Task: estimate the the RPA on the bulk modulus (on r²SCAN's orbitals) result for Sc2ZnN [P6_3/mmc].
Answer: bulk modulus by the RPA 106 GPa

Q: What does r²SCAN+rVV10 give for the (11-20) surface of In2Te2S [R3m]?
A: The ionization potential is 5.69 eV.

Q: What does r²SCAN give for Nowotny–Juza LiZnP?
A: The volume is 15.2 Å³ per atom.
In the lab, it shows a volume of 16.08 Å³/atom (diffraction).

Q: What does GW (G0W0@HSE06) give for Cd5TeS4 [I-4]?
A: The calculated band gap is 2.34 eV.
When CdS0.8Te0.2 (alloy, wurtzite, P63mc) is measured, the optical gap is 2.0 eV (film, direct allowed transition, optical transmission).

Task: estimate the r²SCAN+rVV10 result for the (112) facet of crystalline pyrazine (C4H4N2).
Answer: surface energy 0.16 J/m²

Q: What does r²SCAN give for V3Si2O8 [Cmce]?
A: The bulk modulus is 188 GPa.

Task: estimate the r²SCAN result for Li5InCl8 [Cmmm].
Answer: volume 19.9 Å³ per atom

Q: What does PBEsol+DMFT at 600 K with a fixed double counting give for Cr3RhN [Pm-3m]?
A: The magnetic ions' share of the states at the poorer edge of the gap by DMFT, taken as 0 if there is no gap or a wide band sets it is 0.00 %.

Task: estimate the HSEsol result for GeV4S8 [F-43m] (remark: the magnetic order is undecided).
Answer: net moment 0.00 μB per atom

Task: estimate the r²SCAN result for Ni2V8O15 [C2/c].
Answer: density 5.19 g/cm³, energy above competing phases 24 meV/atom, cohesive energy 6.00 eV/atom and states at Fermi level 0.35 per eV per atom

Task: estimate the r²SCAN result for SrHfP2 [R-3m].
Answer: density 5.99 g/cm³, energy above competing phases -57 meV/atom, cohesive energy 5.13 eV/atom and states at Fermi level 0.09 per eV per atom

Q: What does r²SCAN+rVV10 give for Cu3SbTe4 [I-42m]?
A: The bulk modulus is 57 GPa.

Q: What does r²SCAN give for ThWB4 [Cmmm]?
A: The net moment is 0.00 μB per atom.

Q: What does HSE give for Cs2AgMnCl6 [I4/mmm]?
A: The largest atomic moment is 3.78 μB, the magnetisation is 0.16 T and the lead of parallel spins over the best other order is 9 meV per magnetic atom.

Q: What does the RPA on formation and cohesion (on r²SCAN's orbitals) give for TiHg [P4/mmm] (remark: from hcp Ti)?
A: The formation energy by the RPA is -0.067 eV per atom.

Q: What does r²SCAN+rVV10 give for ZnPdSeO6 [P-31c]?
A: The bulk modulus is 164 GPa.